DFT results

QSGW with the vertex run on cubic magnesium germanide, on the r2SCAN structure finished: calculated bandgap = 0.74 eV [experiment: band gap 0.57 eV (0 K, indirect)]
DFT-LDA run on cubic pyrochlore Cd2Re2O7 finished: calculated bandgap = 0.00 eV [experiment: band gap 0 eV (pyrochlore, a metal, no gap)]
vdW-DF2 run on cesium cadmium telluride Cs2Cd3Te4 (Ibam) finished: calculated bandgap = 1.19 eV [experiment: band gap 2.45 eV (direct)]
r²SCANh run on LiEuPSe4 (Ama2) finished: calculated bandgap = 1.01 eV [experiment: optical gap 2.0 eV (at an unstated temperature)]
CAM-B3LYP run on Ag7PbP3S12 (P21/c), on the r2SCAN structure finished: calculated bandgap = 5.42 eV [experiment: Ag7PbP3S12 (monoclinic): band gap 2.09 eV]
G0W0@r²SCAN run on B6P (R-3m), on the r2SCAN structure finished: calculated bandgap = 3.36 eV [experiment: band gap 3.4 eV (rhombohedral, 298 K, indirect)]
HSE06 hybrid DFT run on lanthanum zirconium sulfide La2ZrS5 (Pnma) finished: calculated bandgap = 1.86 eV
HSE06 hybrid DFT run on dichromium nitride (Cr2N) (P-31m) finished: calculated bandgap = 0.00 eV [experiment: band gap 0 eV (metallic, no gap)]
HSE06 hybrid DFT run on monoclinic TlGaSe2 (C2/c), on the r2SCAN+rVV10 structure finished: calculated bandgap = 1.81 eV [experiment: band gap 1.95 eV (monoclinic, indirect)]
HSE06 hybrid DFT run on columbite magnesium niobate finished: calculated bandgap = 5.30 eV [experiment: optical gap 4.2 eV (single crystal, 15 K, optical absorption edge)]
r²SCAN0 run on Dy4GaSbS9 (Aea2), on the r2SCAN structure (remark: 4f levels left out) finished: calculated bandgap = 4.05 eV [experiment: band gap 2.58 eV (orthorhombic)]
HSEsol run on cubic mercuric fluoride finished: calculated bandgap = 2.76 eV
B3LYP run on pyrite-type ruthenium diselenide, on the r2SCAN structure finished: calculated bandgap = 1.67 eV [experiment: optical gap 1.0 eV (298 K)]
HSEsol run on barium mercury sulfide BaHgS2 (Pmc21) finished: calculated bandgap = 1.94 eV
AM05 run on copper thiophosphate (Cu3PS4) (Pmn21) finished: calculated bandgap = 1.12 eV
G0W0@HSE06 run on TlAsSe2 (P21/c), on the r2SCAN+rVV10 structure finished: calculated bandgap = 1.82 eV
evGW0 run on BaSn2S5 (Pccn), on the r2SCAN+rVV10 structure finished: calculated bandgap = 2.89 eV [experiment: BaSn2S5 (orthorhombic): band gap 2.35 eV (single crystal, approximate value)]
r²SCANh run on cesium silver titanium sulfide Cs2Ag2TiS4 (P42/mcm) finished: calculated bandgap = 2.41 eV [experiment: band gap 2.44 eV (optical absorption)]
evGW0 run on bismuth telluroiodide (BiTeI) (P3m1), on the r2SCAN+rVV10 structure finished: calculated bandgap = 1.91 eV [experiment: band gap 0.38 eV (trigonal layered ambient-pressure phase)]
BLYP run on Sr3Ga3TaSi2O14 (P321) finished: calculated bandgap = 3.77 eV
HSE06, corrected for spin-orbit coupling run on PbCl2-type stannous chloride finished: calculated bandgap = 3.91 eV [experiment: band gap 3.9 eV]
HSE06+D3 run on Ba3Tb2P4S16 (Pbcn) (remark: 4f levels left out) finished: calculated bandgap = 3.35 eV
TASK run on triclinic ruthenium tetraphosphide, on the r2SCAN structure finished: calculated bandgap = 1.46 eV [experiment: band gap 0.64 eV (h, triclinic, powder, 400 to 550 K, thermal gap, twice the resistivity activation energy, resistivity vs temperature)]
PBE0 run on chalcopyrite cadmium tin phosphide finished: calculated bandgap = 1.78 eV [experiment: band gap 1.17 eV]
HSE06 hybrid DFT run on Rb2ZrF6 (P-3m1) finished: calculated bandgap = 9.21 eV
r2SCAN meta-GGA run on EuB6 (Pm-3m) finished: calculated bandgap = 0.00 eV
HISS run on potassium lead chloride (KPb2Cl5) (P21/c), on the r2SCAN+rVV10 structure (remark: it relaxed far from the starting structure) finished: calculated bandgap = 5.00 eV [experiment: band gap 4.79 eV (monoclinic)]
an optimally tuned hybrid with spin-orbit coupling run on defect chalcopyrite HgGa2Se4 (I-4), on the r2SCAN+rVV10 structure finished: calculated bandgap = 2.01 eV [experiment: band gap 1.95 eV (300 K, unpolarized, optical absorption)]
B3LYP run on potassium magnesium carbonate (K2Mg(CO3)2) (R-3m) finished: calculated bandgap = 6.44 eV
B3LYP run on barium indium selenide Ba2In2Se5 (Pbca), on the r2SCAN+rVV10 structure finished: calculated bandgap = 2.70 eV
BLYP run on diamond (carbon) finished: calculated bandgap = 4.38 eV [experiment: band gap 5.5 eV (diamond, 300 K)]
G0W0@r²SCAN run on perite PbBiO2Cl, on the r2SCAN structure finished: calculated bandgap = 3.49 eV [experiment: optical gap 2.45 eV (at an unstated temperature, by diffuse reflectance, on a powder)]